Calculated properties

formula  space group  system  theory  remark  result  measured
TaW₂  Fmmm, no. 69  -  PBE  -  a 3.216 angstrom; lattice parameter b 4.574 angstrom; lattice constant c 13.63 angstrom; theoretical density 18.18 g/cc; avg. NN distance rNN 2.750 angstrom; shortest bond length from W to its first coordination sphere 2.728 angstrom  -
wurtzite AlSb  -  -  r²SCAN+D3(BJ)  -  formation energy -0.2 eV/atom  AlSb (F-43m): formation enthalpy -50.4 kJ/mol
ZrTaSi₂  P2₁/m, no. 11  under uniaxial strain of -0.8% in the [001] direction  PBEsol  -  distance from Ta to its farthest first-shell neighbor 2.780 angstrom; average lateral strain 0.248 %  -
Nb₃VC₂N₂  R3m, no. 160  -  PBEsol  -  electronic DOS in a window of about ±0.2 eV centered on the Fermi energy 0.495 states/eV per atom  -
TiMoN₂  P6₃/mmc, no. 194  at 4 GPa  PBEsol  -  volume 10 Å³/atom  -
Ga₂Al₃N₅  R3m, no. 160  +1.5% shear, axes [112̄0] and [11̄00]  PBEsol  -  avg. NN distance rNN 1.900 angstrom; shortest bond length from Al to its first coordination sphere 1.887 angstrom; distance from Al to its farthest first-shell neighbor 1.914 angstrom  -
Sn₂CGe  P4̄m2, no. 115  -  PBE  -  electronic DOS in a window of about ±0.2 eV centered on the Fermi energy 0.170 states/eV per atom; mean Fermi velocity ⟨vF⟩ 3.718 10⁵ m/s  -
WMo  Cmmm  +1.6% uniaxial strain along [001], other dimensions held  PBE  without LO-TO splitting  highest optical phonon frequency at Γ 228 cm-1  -